Task: estimate the PBE result for hexagonal Y2O2S(11-20) [P-3m1, No. 164] (d_slab = 3.8 Å).
Answer: ionization energy 5.00 eV

Task: estimate the HSE06@PBE result for cubic SnOS(001) [P2_13, No. 198] (d_slab = 5.7 Å).
Answer: ionization energy 6.77 eV

Q: What does PBE+rVV10L give for w-AlN(10-10) (d_slab = 13.6 Å)?
A: The ionization energy is 5.70 eV.
In experiments on AlN (P63mc), the ionisation energy is 9.5 eV (air-exposed epitaxial film, unchanged after sputter and anneal, synchrotron ARUPS).

Task: estimate the RPBE result for tetragonal MgTa2O6(001) [P4_2/mnm, No. 136] (d_slab = 18.4 Å).
Answer: ionization energy 7.27 eV

Task: estimate the LDA result for tetragonal TiBrCl(100) [P4/nmm, No. 129] (d_slab = 6.9 Å).
Answer: ionization energy 3.98 eV

Task: estimate the HSE06@PBE result for monoclinic YTaO4(010) [P2_1/c, No. 14] (d_slab = 9.9 Å).
Answer: ionization energy 8.59 eV

Task: estimate the r2SCAN result for monoclinic LiNbO3(001) [C2/c, No. 15] (d_slab = 9.8 Å).
Answer: ionization energy 6.51 eV

Q: What does PBE give for trigonal SiGe(11-20) [P3m1, No. 156] (H-capped slab of thickness 7.9 Å)?
A: The ionization energy is 4.31 eV.

Task: estimate the LDA result for trigonal InAlAsSb(11-20) [P3m1, No. 156] (d_slab = 8.5 Å).
Answer: ionization energy 5.14 eV

Q: What does r2SCAN give for a sheet of orthorhombic GeS [Pnma] (3 layers)?
A: The ionization energy is 5.13 eV.
In experiments on GeS (orthorhombic (GeS-type, Pnma)), the ionisation energy is 5.7 eV (photoemission).

Q: What does rSCAN give for orthorhombic GeSiO4(110) [C222_1, No. 20] (d_slab = 14.9 Å)?
A: The ionization energy is 8.67 eV.

Q: What does rSCAN give for a nanosheet of hexagonal BP [P6_3/mmc, No. 194] (3 ML)?
A: The ionization energy is 5.39 eV.

Q: What does PBEsol give for tetragonal Sr2HfZrO6(100) [I4/m, No. 87] (d_slab = 5.7 Å)?
A: The ionization energy is 5.30 eV.

Q: What does PBE+D3(BJ) give for a sheet of HfSn2Se6 [C2/m] (1 layer)?
A: The ionization energy is 5.82 eV.

Q: What does LDA give for the (001) surface of reidite (ZrSiO4) [I41/a] (10.6 Å film)?
A: The ionization energy is 7.70 eV.

Q: What does PBE0@PBE give for monoclinic HfZrO4(010) [P2_1/m, No. 11] (d_slab = 7.1 Å)?
A: The ionization energy is 7.40 eV.

Task: estimate the HSE06@PBE result for a nanosheet of AlBN2.
Answer: ionization energy 6.28 eV

Q: What does PBE give for orthorhombic GeSi7(010) [Cmm2, No. 35] (H-capped slab of thickness 4.7 Å)?
A: The ionization energy is 5.06 eV.

Q: What does r2SCAN give for trigonal InAl2As3(11-20) [P3m1, No. 156] (d_slab = 6.2 Å)?
A: The ionization energy is 5.51 eV.

Task: estimate the PBEsol result for orthorhombic NaTaO3(001) [Pnma, No. 62] (d_slab = 5.5 Å).
Answer: ionization energy 6.13 eV

Q: What does AM05 give for the (11-20) surface of GePb3C3Sn [P3m1] (9.9 Å film)?
A: The ionization energy is 4.44 eV.

Q: What does PBE give for rhombohedral BiSb(11-20) [R3m, No. 160] (d_slab = 11.1 Å)?
A: The ionization energy is 4.35 eV.

Task: estimate the PBE result for the (110) surface of chalcopyrite CuGaS2 [I-42d] (7.6 Å film).
Answer: ionization energy 5.34 eV

Q: What does PBE+D3(BJ) give for a nanosheet of monoclinic WMoS2Se2 [Pm, No. 6] (2 ML)?
A: The ionization energy is 5.13 eV.